Calculated properties

Q: What does r²SCAN give for the (110) surface plane of rock-salt nickel hydride (6.5 Å thick)?
A: The vacuum work function is 4.39 eV.

Task: estimate the PBEsol result for a sheet of 3R-MoS2 (space group R3m) (1 layer).
Answer: ionisation energy 5.99 eV
Measurements on MoS2 (2H monolayer, P63/mmc) find an ionisation energy of 6.02 eV (monolayer, UPS).

Q: What does PET-OMat-S (machine-learned potential) give for tantalum on the niobium site (Ta(Nb)) in NbSiAs (space group P4/nmm, tetragonal) (1 of 8 replaced)?
A: The ΔE_sub is 0.28 eV.

Q: What does r²SCAN+D3(BJ) give for TiMoN (space group I41md, tetragonal)?
A: The ΔEf is -0.96 eV per atom.

Q: What does LDA give for the (001) surface plane of hafnium oxide (space group Pbca, orthorhombic) (10.2 Å thick) (remark: doubtful: it includes the strain energy of another functional's geometry)?
A: The surface formation energy is 1.92 J m⁻².

Task: estimate the PBEsol result for the (100) surface plane of BiCuSeO (space group P4/nmm, tetragonal) (7.8 Å thick).
Answer: ionisation energy 4.24 eV

Task: estimate the PBEsol result for the (11-20) surface plane of bismuth antimonide (space group R3m, rhombohedral) (13.3 Å thick).
Answer: mean nearest-neighbour (NN) spacing 2.979 angstrom, film thickness measured between the outermost atomic centers 11.49 angstrom and smallest interatomic separation 2.967 angstrom

Task: estimate the WC result for the (110) surface plane of B2 ScCd (14.8 Å thick) (remark: doubtful: it includes the strain energy of another functional's geometry).
Answer: surface formation energy 1.28 J m⁻²